Q: What does PET-MAD-S 1.6 (machine-learned potential) give for ZrNbCN in P4/mmm, #123?
A: The volume is 11.8 Å³ per atom.

Task: estimate the PBE result for C2SiN4 in Cc, #9.
Answer: volume 7.6 Å³ per atom

Task: estimate the r2SCAN result for LiPd in P-6m2, #187.
Answer: volume 13.9 Å³ per atom
In the lab, it shows a volume of 13.70 Å³/atom (diffraction).

Q: What does PET-OMat-S (machine-learned potential) give for Na3Ag2Cl5 in C2/m, #12?
A: The volume is 22.7 Å³ per atom.

Q: What does PBE give for B2 MgSc?
A: The volume is 23.6 Å³ per atom.

Q: What does PBE give for AgCuCl2 in R-3m, #166?
A: The volume is 19.3 Å³ per atom.

Q: What does PET-OMAD-S (machine-learned potential) give for PbHgSe2 in P3m1, #156?
A: The volume is 33.3 Å³ per atom.

Q: What does MACE-MPA-0 (machine-learned potential) give for LaBi3O8 in Cm (+1.5% biaxial strain in the (100) plane)?
A: The volume is 15.8 Å³ per atom.

Q: What does PBEsol give for YHfNO2 in Pmma, #51?
A: The volume is 13.3 Å³ per atom.

Q: What does BLYP give for Nb2CN in Pmm2, #25?
A: The volume is 11.7 Å³ per atom.

Q: What does PBE give for Ge3N2 in R-3m, #166?
A: The volume is 13.0 Å³ per atom.

Q: What does PBEsol give for PbCl2-type barium fluoride (remark: doubtful)?
A: The volume is 17.5 Å³ per atom.
As measured, BaF2 (Fm-3m) has a volume of 19.86 Å³/atom (diffraction).

Task: estimate the PET-MAD-S 1.6 (machine-learned potential) result for monoclinic Cu6Sn5.
Answer: volume 17.7 Å³ per atom
In the lab, it shows a volume of 17.78 Å³/atom (diffraction).

Task: estimate the PBEsol result for BaY2Zr in P-6m2, #187 (+1% uniaxial strain along [1-100]).
Answer: volume 32.0 Å³ per atom

Task: estimate the PBEsol+U result for ordered Ba0.5Sr0.5Hf0.5Ti0.5O3 in F-43m, #216.
Answer: volume 13.2 Å³ per atom

Q: What does PBEsol give for Zr5CuPb3 in P63/mcm (at 2 GPa)?
A: The volume is 21.3 Å³ per atom.